Computed values

We ran PBEsol on BaSrV₂O₆ (space group P6̄m2, hexagonal) (remark: doubtful) and found that its DOS within ~0.2 eV of EF is 0.456 states/eV per atom and its spin polarisation near the Fermi level is 74.15 %.
When AuBi3 (space group P4/mmm) is calculated with LDA (remark: doubtful), the DOS within ~0.2 eV of EF is 0.405 states/eV per atom, the average electron speed at the Fermi level is 11.06 10⁵ m/s and the energy difference ΔE with respect to the Fm3̄m phase is -23.03 meV per atom.
We ran Tersoff (force field) on GeSi₃ (space group R3m, rhombohedral) (+4.5% (0001) biaxial strain, out-of-plane dimension fixed) and found that its wavenumber of the lowest-lying optical phonon at the Brillouin zone centre (negative if imaginary) is 137.4 cm⁻¹.
We ran PBE+D3 on In₂Al₂O₃S₃ (space group R3, rhombohedral) and found that its DOS within ~0.2 eV of EF is 0.156 states/eV per atom.
We ran PBEsol on Hf₂SnSiO₈ (space group P1̄, triclinic) ((010)-plane biaxial strain: -0.5%) and found that its elastic strain energy is 0.780 meV per atom and its average of the two in-plane principal stresses (tension taken as positive) is -1.947 GPa.
In experiments on NbN (phase not stated) at ambient pressure, the density is 8.47 g/cm³. When niobium mononitride (space group P6₃mc, hexagonal) (P = 9 GPa) is calculated with PBEsol, the a-axis length is 3.098 angstrom, the c is 5.938 angstrom, the calculated density is 7.194 g/cm3, the mean nearest-neighbor separation is 1.946 angstrom, the smallest first-neighbour distance of nitrogen is 1.946 angstrom and the longest N–X distance (X = first-shell neighbor) is 2.060 angstrom.
When unstrained TiSi2 (Fddd) is measured, the volume is 14.14 Å³/atom (diffraction). When C54 titanium disilicide ((001)-plane biaxial strain: +2%) is calculated with PBEsol, the volume is 14.3 Å^3/atom.
When a sheet of Ti₂Se₃S (isotropic in-plane strain of +3%) is calculated with PBE, the conduction band minimum below the vacuum level is 5.66 eV.